First-principles data

Within HSE, Sc2ZrNiCu2Ga3 (Amm2) is found to have a ΔE_f of -0.59 eV per atom.

Within HSE, CaIrO3-type magnesium metagermanate is found to have a computed minimum direct energy gap of 4.819 eV. In the lab, MgGeO3 (Pbca) shows an optical gap of 5.68 eV (polycrystal, 295 K, diffuse reflectance).

Within PBEsol+SOC, Ir3Co (R-3m) is found to have a magnetic moment per atom of 0.39 Bohr magnetons per atom.

Mg3CdZn3O7 (R3m) was studied in HSE, where its computed widest band gap in the vicinity of the Fermi level equals 2.137 eV and its computed electronic gap between occupied and empty levels equals 2.137 eV.

the La2NSeF (110) surface (C2/m) (15.1 Å thick layer) was studied in GGA-PBEsol, where its computed energy gap equals 2.08 eV.

Neutral Pt on the Ag site (site 5 of 7) in PtPdAg14 (Amm2) (32-atom host supercell) was studied in HSE, where its near-Fermi-level density of states (DOS, window half-width ≈ 0.4 eV) equals 0.275 states/eV per atom.

Within r²SCAN, Y4MnRe5Ni2Si8 (I-42m) is found to have a magnetic moment per atom of 0.16 Bohr magnetons per atom.

Li2ZrCoCu2Al3 (Amm2) was studied in GGA-PBEsol, where its ΔE_f equals -0.24 eV per atom.

L12-ordered CoPt3 was studied in r²SCAN, where its magnetic moment per atom equals 0.78 Bohr magnetons per atom. As measured, CoPt3 (Pm-3m) has a saturation moment per atom of 0.61 μB.

A nanosheet of ZrPtSSe3 (Pm) (2L) was studied in r2SCAN+D3(BJ) (remark: doubtful), where its hole conductivity effective mass (directional harmonic mean) equals 0.584 m_e.

Within r²SCAN, Hf2NbWC3 (P-1) is found to have a mass per unit volume of 12.26 g/cm^3, an avg. NN distance r_NN of 2.163 Å, an a-axis length of 5.603 Å, a cell parameter along the b axis of 6.314 Å, a lattice constant c of 6.315 Å and an average distance d_avg from W to the 4 nearest atoms of 2.144 Å.

A Mg-for-Ge substitution in Heusler MnCo2Ge (1-in-8 replacement) was studied in GGA-PBEsol, where its near-Fermi-level density of states (DOS, window half-width ≈ 0.4 eV) equals 0.435 states/eV per atom, its spin polarization near E_F equals 68.94 %, its total spin magnetic moment of the cell equals 38.01 μ_B and its largest local magnetic moment (spin contribution) equals 2.935 μ_B.

Within HSE, a neutral Mn vacancy in a sheet of CdMn2Br6 (36-atom cell) is found to have an IP of 6.67 eV.

Within SCAN+rVV10, the Rh3Sn4 (100) surface (C2/m) (18.8 Å thick layer) (remark: doubtful: it includes the strain energy of another functional's geometry) is found to have a surface energy γ of 1.73 J/m2.

Within HSE, a vanadium-for-Pb substitution in B1 lead selenide (1-in-16 replacement) is found to have an a-axis length of 6.141 Å, an average of the 6 shortest interatomic distances from the doping site of 2.835 Å and a change in cell volume per atom of -1.695 %.

The (001) surface of MnCoPt2Ni2 (P2/m) (19.0 Å film) was studied in GGA-PBEsol, where its surface energy γ equals 1.66 J/m2.

BaSrNiMoO6 (F-43m) was studied in MACE-MPA-0 (machine-learned potential), where its bulk modulus equals 130 GPa.

Within rVV10, a neutral Br self-interstitial in Al2Te2ClBr (Cm) (36-atom supercell, referenced to the pure elements) (remark: doubtful) is found to have a formation energy of 0.25 eV.

the FePt2Ni6 (001) surface (C2/m) (14.4 Å thick layer) was studied in r²SCAN, where its E_vac − E_F equals 4.87 eV.

A neutral vacant Cu site in AuCu2InS4 (I-42m) (32-atom supercell, referenced to the pure elements) was studied in HSE (remark: doubtful: it includes the strain energy of another functional's geometry), where its formation energy equals 2.06 eV.

Within r2SCAN+SOC, Au substituting for Cu in Pd2CuAs (Fm-3m) (1 in 8) is found to have a near-Fermi-level density of states (DOS, window half-width ≈ 0.4 eV) of 0.395 states/eV per atom.

A neutral C interstitial in Ca9Bi3N2 (P-3m1) (28-atom cell) was studied in HSE, where its near-Fermi-level density of states (DOS, window half-width ≈ 0.4 eV) equals 0.025 states/eV per atom.

Gd substituting for Y (14-fold site) in Y3CTe (Cmcm) (1 in 18) was studied in GGA-PBEsol, where its a-axis length equals 3.809 Å, its cell parameter along the b axis equals 12.31 Å, its lattice constant c equals 9.632 Å, its average of the 2 shortest interatomic distances from the doping site equals 2.486 Å and its change in cell volume per atom equals 0.047 %.

Within HSE, MgZn2S3 (P31m) is found to have a computed widest band gap in the vicinity of the Fermi level of 3.747 eV and a computed electronic gap between occupied and empty levels of 3.747 eV.